Computed values

V5B2P (I4/mcm), neutral V-on-P antisite, 32-atom cell / GGA-PBEsol / near-Fermi-level density of states (DOS, window half-width ≈ 0.4 eV): 0.502 states/eV per atom
MgLa2GeO6 (#148) / PBEsol+SOC / calculated largest energy gap near the Fermi level: 4.410 eV / calculated gap between the highest occupied and lowest unoccupied levels: 4.410 eV
RuIr5Ga4 (#123) / SevenNet-l3i5 (machine-learned potential) / lowest Γ-point phonon frequency excluding acoustic modes (imaginary reported as negative): 27.94 cm⁻¹
SnO2 (#62), neutral hydrogen in an interstitial position (H_i), 48-atom cell / r²SCAN+rVV10 / calculated largest energy gap near the Fermi level: 1.958 eV / calculated gap between the highest occupied and lowest unoccupied levels: 0.000 eV [expt.: undoped SnO2 (rutile, P42/mnm): band gap = 3.8 eV (powder, UV-vis-NIR diffuse reflectance)]
Co7Ge4 (#187), neutral cobalt vacancy defect (Vac_Co) (site 2 of 4), 33-atom cell / PBEsol+DMFT / highest long-lived on-site d-electron moment in the paramagnetic (PM) phase: 0.914 μB / largest unscreened (instantaneous) d-shell local moment: 1.565 μB
Mo2PtPd6 (#12), (100)-oriented surface, 11.0 Å film / r²SCAN / surface energy σ: 1.87 J/m^2
ordered In0.25Al0.25Ga0.5As0.5Sb0.5 (#8) / r²SCAN / ΔEf: -0.31 eV per atom
CrPt2 (Fmmm), neutral Pt vacancy, 36-atom cell / GGA-PBEsol (remark: doubtful: it relaxed to a cell whose proportions differ from the given one's by over 8%) / near-Fermi-level density of states (DOS, window half-width ≈ 0.4 eV): 0.768 states/eV per atom / spin polarization ratio near the Fermi energy: -0.09 % / total spin moment per cell: 0.256 μB / maximum local spin moment: 2.193 μB
ZrPdGe (#11), neutral zirconium vacancy defect (Vac_Zr) (next to 5 Ge, 6 Pd and 4 Zr), 36-atom cell / GGA-PBEsol (remark: doubtful: the average over energy may be far from the value at the Fermi level itself, and can even change the other way) / near-Fermi-level density of states (DOS, window half-width ≈ 0.4 eV): 0.381 states/eV per atom
Ga2Al4AsSb5 (#5) / r²SCAN / lattice parameter along the a axis: 6.085 angstrom / cell length b: 18.23 angstrom / lattice parameter c: 6.085 angstrom
SrAg2AlSe4 (#23), (001)-oriented surface, 7.8 Å film / r²SCAN / ⟨dNN⟩: 2.544 angstrom / distance between the top and bottom atomic planes of the slab: 6.570 angstrom / closest atom–atom distance: 2.383 angstrom
KZnB3O6 (#2), bismuth incorporated on the zinc sublattice (Bi_Zn), 1 in 4 / vdW-DF (remark: doubtful: it includes the strain energy of another functional's geometry) / substitution energy E_sub: 2.79 eV